DFT results

Within DFT-r2SCAN, LaOS (Cmce) is found to have a G-modulus of 43 GPa and a Young's modulus of 111 GPa.

Ni7Be3Zn2 (P4/mmm) was studied in DFT-r2SCAN, where its compression modulus equals 192 GPa.

InMg$_2$Li (Fm-3m) was studied in DFT-r2SCAN, where its D$_{calc}$ equals 3.44 g/cm^3, its decomposition energy (negative if stable) equals 8 meV atom⁻¹, its cohesive energy (E$_{coh}$) equals 2.06 eV/atom and its DOS at E$_F$ equals 0.25 per eV per atom.

YKCs$_2$I$_6$ (Fm-3m) was studied in DFT-r2SCAN, where its D$_{calc}$ equals 3.76 g/cm^3, its decomposition energy (negative if stable) equals 26 meV atom⁻¹ and its cohesive energy (E$_{coh}$) equals 3.11 eV/atom.

SnAuY (P6$_3$mc) was studied in r²SCAN+rVV10, where its total magnetic moment per atom equals 0.00 μB per atom.

Within r²SCAN+U, α-Cr$_2$CaO$_4$ is found to have a calculated VBM–CBM gap of 3.21 eV.

Within DFT-r2SCAN, LiBH$_4$ (R3m) is found to have a formation energy per atom of -0.34 eV/atom. As measured, LiBH4 (Pnma) has a formation enthalpy of -190.8 kJ/mol, or -0.3296 eV/atom (298 K).

Within r²SCAN+U, Cr$_2$Co$_2$O$_7$ (C2/m) is found to have a mean atomic volume of 11.2 Å3/atom.

potassium sodalite (Al$_3$K$_4$Si$_3$O$_{12}$Cl) was studied in DFT-r2SCAN, where its formation energy per atom equals -2.95 eV/atom.

Within r²SCAN+rVV10, Ir$_3$Se$_5$Br (Cm) is found to have a formation energy per atom of -0.35 eV/atom.

Cr$_3$Ti$_2$HfGe$_3$ (P2$_1$/c) was studied in DFT-r2SCAN, where its D$_{calc}$ equals 7.61 g/cm^3, its decomposition energy (negative if stable) equals 23 meV atom⁻¹, its cohesive energy (E$_{coh}$) equals 4.66 eV/atom and its DOS at E$_F$ equals 0.47 per eV per atom.

Within r²SCAN+rVV10, CsClO$_4$·H$_2$O (P2$_1$) is found to have a D$_{calc}$ of 3.02 g/cm^3, a decomposition energy (negative if stable) of 33 meV atom⁻¹ and a cohesive energy (E$_{coh}$) of 3.21 eV/atom.

Al$_2$CuPN$_4$ (Pnma) was studied in DFT-r2SCAN, where its formation energy per atom equals -0.97 eV/atom.

TiAuB (Cmcm) was studied in DFT-r2SCAN, where its D$_{calc}$ equals 11.23 g/cm^3, its cohesive energy (E$_{coh}$) equals 5.48 eV/atom and its DOS at E$_F$ equals 0.36 per eV per atom.

alpha-AlPO$_4$ was studied in DFT-r2SCAN, where its r2SCAN electronic dielectric constant equals 2.32. Measurements on it find an electronic permittivity of 2.32 (in the basal plane, optical value quoted from Weber's handbook).

Within DFT-PBE, HoRuGe (Pnma) is found to have a formation energy per atom of -0.71 eV/atom.

TiAg$_2$BaSe$_4$ (P2) was studied in DFT-r2SCAN, where its mean atomic volume equals 30.0 Å3/atom.

LaB2O4Cl (C2) was studied in DFT-HSE06, where its calculated VBM–CBM gap equals 6.63 eV.

spinel Rh$_2$ZnO$_4$ was studied in r²SCAN+rVV10, where its formation energy per atom equals -1.18 eV/atom.

BaCaMgTe2Se (Cmcm) was studied in DFT-r2SCAN, where its total magnetic moment per atom equals 0.00 μB per atom.

gamma-Ni was studied in DFT-r2SCAN, where its formation energy per atom equals 0.00 eV/atom.

Within DFT-r2SCAN, LaAuSi (P-6m2) is found to have a mean atomic volume of 23.5 Å3/atom.

Within r²SCAN+rVV10, Rb2ThF6 (P-62m) is found to have a D$_{calc}$ of 5.63 g/cm^3 and a cohesive energy (E$_{coh}$) of 5.41 eV/atom.

Within DFT-PBE, NiSi$_3$P$_4$ (I-42m) is found to have a mean atomic volume of 17.7 Å3/atom. When it is measured, the volume is 17.22 Å³/atom (diffraction).